PBE gives InScSi2O7 in C2 a ρ of 4.089 g/cm3, an average nearest-neighbor distance of 1.728 angstrom, an a-axis length of 6.646 angstrom, a b lattice parameter of 8.661 angstrom, a unit-cell edge length c of 4.749 angstrom and a ∠(a, c) of the conventional cell of 103.0 degrees.
LDA predicts that Pt2 Se3 Zn1 in P-3m1, No. 164 has a ρ of 10.25 g/cm3, an average nearest-neighbor distance of 2.479 angstrom, an a-axis length of 7.304 angstrom, a unit-cell edge length c of 4.855 angstrom and a mean bond length between the Zn site and its 6 nearest neighbours of 2.733 angstrom.
PBE predicts that HgHF in F-43m has a ρ of 8.759 g/cm3, an average nearest-neighbor distance of 2.386 angstrom, an a-axis length of 5.510 angstrom and a mean bond length between the Hg site and its 8 nearest neighbours of 2.386 angstrom.
PBEsol gives Ba3 O9 Ru2 Zr1 in P4/mmm, No. 123 a ρ of 7.066 g/cm3, an average nearest-neighbor distance of 2.166 angstrom, an a-axis length of 4.068 angstrom, a unit-cell edge length c of 12.06 angstrom and a mean bond length between the Ru site and its 6 nearest neighbours of 2.010 angstrom.
PBEsol predicts that ordered SnS0.5Se0.5 in R-3m, No. 166 has a ρ of 5.788 g/cm3, an average nearest-neighbor distance of 2.904 angstrom, an a-axis length of 4.138 angstrom, a unit-cell edge length c of 20.23 angstrom and a mean bond length between the Sn site and its 6 nearest neighbours of 2.924 angstrom.
PBEsol predicts that GaInN2 in R-3m has a ρ of 8.035 g/cm3, an average nearest-neighbor distance of 2.189 angstrom, an a-axis length of 3.138 angstrom, a unit-cell edge length c of 15.45 angstrom and a mean bond length between the In site and its 6 nearest neighbours of 2.296 angstrom.
PBEsol gives PbGa2H2 in P-3m1 a ρ of 7.713 g/cm3, an a-axis length of 4.383 angstrom, a unit-cell edge length c of 4.511 angstrom and a mean bond length between the Pb site and its 6 nearest neighbours of 2.556 angstrom.
PBEsol predicts that C1 N1 Nb1 Zr1 in P4/mmm, No. 123 has a ρ of 7.632 g/cm3, an average nearest-neighbor distance of 2.246 angstrom, an a-axis length of 3.176 angstrom, a unit-cell edge length c of 4.534 angstrom and a mean bond length between the Nb site and its 6 nearest neighbours of 2.253 angstrom.
r2SCAN predicts that Pb1 Se6 Sn2 Sr1 in Imm2, No. 44 has a ρ of 5.881 g/cm3, an average nearest-neighbor distance of 2.779 angstrom, an a-axis length of 7.332 angstrom, a b lattice parameter of 10.39 angstrom, a unit-cell edge length c of 7.461 angstrom and a mean bond length between the Pb site and its 5 nearest neighbours of 3.069 angstrom.
rVV10 predicts that Br4 Cd1 Sn1 in P4/nmm, No. 129 has a ρ of 4.570 g/cm3, an average nearest-neighbor distance of 2.852 angstrom, an a-axis length of 5.641 angstrom, a unit-cell edge length c of 12.58 angstrom and a mean bond length between the Cd site and its 13 nearest neighbours of 3.685 angstrom.
PBE predicts that Al2 Ni1 in Immm, No. 71 has a ρ of 4.613 g/cm3, an average nearest-neighbor distance of 2.552 angstrom, an a-axis length of 3.107 angstrom, a b lattice parameter of 3.263 angstrom, a unit-cell edge length c of 7.999 angstrom and a mean bond length between the Ni site and its 12 nearest neighbours of 2.697 angstrom.
PBE gives Ti3C2Al MAX phase a ρ of 4.224 g/cm3, an average nearest-neighbor distance of 2.234 angstrom, an a-axis length of 3.078 angstrom, a unit-cell edge length c of 18.65 angstrom and a mean bond length between the Al site and its 6 nearest neighbours of 2.903 angstrom. In experiments on Ti3C2Al (P63/mmc), the density is 4.2 g/cm³ (312 MAX phase) and a = 3.07, c = 18.58 Å (polycrystal).
rev-vdW-DF2 gives Mo1 S4 Sn1 in P-3m1, No. 164 a ρ of 4.708 g/cm3, an average nearest-neighbor distance of 2.503 angstrom, an a-axis length of 3.475 angstrom, a unit-cell edge length c of 11.56 angstrom and a mean bond length between the Mo site and its 6 nearest neighbours of 2.467 angstrom.
PBEsol gives Pb2OS in R-3m a ρ of 9.112 g/cm3, an average nearest-neighbor distance of 2.701 angstrom, an a-axis length of 3.899 angstrom, a unit-cell edge length c of 19.20 angstrom and a mean bond length between the Pb site and its 6 nearest neighbours of 2.769 angstrom.
PBEsol gives Li2ZrMoO6 in R3 a ρ of 4.645 g/cm3, an average nearest-neighbor distance of 1.934 angstrom, an a-axis length of 5.157 angstrom, a unit-cell edge length c of 13.83 angstrom and a mean bond length between the Mo site and its 6 nearest neighbours of 1.923 angstrom.
PBE gives Au1 Sc1 Zn1 in P63/mmc, No. 194 a ρ of 9.344 g/cm3, an average nearest-neighbor distance of 2.742 angstrom, an a-axis length of 4.500 angstrom, a unit-cell edge length c of 6.227 angstrom and a mean bond length between the Zn site and its 10 nearest neighbours of 2.908 angstrom.
PBE predicts that cubic NaTaO3 in Pm-3m (+1.5% uniaxial strain along [001]) has a ρ of 6.552 g/cm3, an average nearest-neighbor distance of 2.159 angstrom, a min. Na–1NN distance of 2.810 angstrom, a first-shell Na bond distance (max.) of 2.834 angstrom and an average lateral strain of -0.201 %. In experiments on unstrained NaTaO3 (perovskite type, Pnma), the density is 7.119 g/cm³ (X-ray cell volume).
r2SCAN predicts that KO3Cl phase II has a ρ of 2.514 g/cm3, an average nearest-neighbor distance of 1.769 angstrom, an a-axis length of 5.743 angstrom and a mean bond length between the K site and its 9 nearest neighbours of 2.936 angstrom. In experiments on KO3Cl (monoclinic, P21/m), the density is 2.32 g/cm³ (specific gravity).
PBE gives Co1 Cu1 O1 Se1 in R3m, No. 160 a ρ of 6.202 g/cm3, an average nearest-neighbor distance of 2.013 angstrom, an a-axis length of 3.259 angstrom and a unit-cell edge length c of 18.99 angstrom.
PBE gives Cd1 Na2 Sn1 in P63/mmc, No. 194 a ρ of 4.082 g/cm3, an average nearest-neighbor distance of 3.142 angstrom, an a-axis length of 5.069 angstrom, a unit-cell edge length c of 10.13 angstrom and a mean bond length between the Cd site and its 3 nearest neighbours of 2.926 angstrom. As measured, it has a = 4.99, c = 10.111 Å (diffraction).
PBE+D3(BJ) predicts that Ge1 S1 Se1 in P3m1, No. 156 has a ρ of 4.889 g/cm3, an average nearest-neighbor distance of 2.480 angstrom, an a-axis length of 3.507 angstrom, a unit-cell edge length c of 5.857 angstrom and a mean bond length between the Ge site and its 6 nearest neighbours of 2.495 angstrom. In experiments on Ge1 S1 Se1 (α), the density is 4 g/cm³.
PBE predicts that Fe1 Mn1 Pd6 in P4/mmm, No. 123 has a ρ of 10.47 g/cm3, an average nearest-neighbor distance of 2.743 angstrom, an a-axis length of 3.900 angstrom, a unit-cell edge length c of 7.817 angstrom and a mean bond length between the Pd site and its 12 nearest neighbours of 2.760 angstrom.
PBE predicts that cubic GaAs (ε_biax = -0.75% in the (001) plane) has a ρ of 5.106 g/cm3, an average nearest-neighbor distance of 2.481 angstrom, a min. As–1NN distance of 2.481 angstrom, a first-shell As bond distance (max.) of 2.481 angstrom and an out-of-plane strain ε⊥ for the (001) orientation of 0.628 %. In the lab, unstrained GaAs (zincblende, F-43m) shows a density of 5.32 g/cm³ (300 K).
PBEsol gives Al3 As7 Ga4 in R3m, No. 160 (R3m site ordering, fraction of unlike pairs = 29%) a ρ of 4.601 g/cm3, an average nearest-neighbor distance of 2.454 angstrom, an a-axis length of 4.011 angstrom and a unit-cell edge length c of 68.72 angstrom.
PBEsol gives A-type Y2O3 in P-3m1 a ρ of 5.659 g/cm3, an average nearest-neighbor distance of 2.257 angstrom, an a-axis length of 3.637 angstrom, a unit-cell edge length c of 5.785 angstrom and a mean bond length between the Y site and its 7 nearest neighbours of 2.356 angstrom. Experimentally, Y2O3 (Ia-3) has a density of 5.01 g/cm³ (theoretical density).
PBEsol predicts that Mn2 Pt1 Ru1 Sb2 in Pmn21, No. 31 has a ρ of 10.61 g/cm3, an average nearest-neighbor distance of 2.598 angstrom, an a-axis length of 3.862 angstrom, a b lattice parameter of 6.689 angstrom, a unit-cell edge length c of 7.869 angstrom and a mean bond length between the Sb site and its 9 nearest neighbours of 2.774 angstrom.
PBEsol predicts that ScNi2Se3F in P-6m2 has a ρ of 6.542 g/cm3, an average nearest-neighbor distance of 2.359 angstrom, an a-axis length of 3.658 angstrom, a unit-cell edge length c of 9.162 angstrom and a mean bond length between the Ni site and its 6 nearest neighbours of 2.463 angstrom.
PBEsol predicts that Ga4Al2SbAs5 in P3m1 has a ρ of 4.831 g/cm3, an average nearest-neighbor distance of 2.474 angstrom, an a-axis length of 4.052 angstrom, a unit-cell edge length c of 20.05 angstrom and a mean bond length between the Sb site and its 4 nearest neighbours of 2.584 angstrom.
rev-vdW-DF2 predicts that MoReSe4 in P-6m2 has a ρ of 8.169 g/cm3, an average nearest-neighbor distance of 2.537 angstrom, an a-axis length of 3.305 angstrom, a unit-cell edge length c of 12.85 angstrom and a mean bond length between the Se site and its 3 nearest neighbours of 2.537 angstrom.
PBEsol gives TaVC2 in R-3m a ρ of 10.74 g/cm3, an average nearest-neighbor distance of 2.129 angstrom, an a-axis length of 3.049 angstrom, a unit-cell edge length c of 14.74 angstrom and a mean bond length between the V site and its 6 nearest neighbours of 2.110 angstrom.
PBE gives Al1 In2 N3 in P-3m1, No. 164 a ρ of 7.193 g/cm3, an average nearest-neighbor distance of 2.222 angstrom, an a-axis length of 3.179 angstrom, a unit-cell edge length c of 7.877 angstrom and a mean bond length between the In site and its 6 nearest neighbours of 2.320 angstrom.
r2SCAN predicts that Ga3 Ru1 in P42/mnm, No. 136 has a ρ of 7.334 g/cm3, an average nearest-neighbor distance of 2.446 angstrom, an a-axis length of 6.463 angstrom, a unit-cell edge length c of 6.727 angstrom and an average first-shell bond length around the Ga site of 2.509 angstrom. Experiment gives it a = 6.473, c = 6.706 Å (diffraction).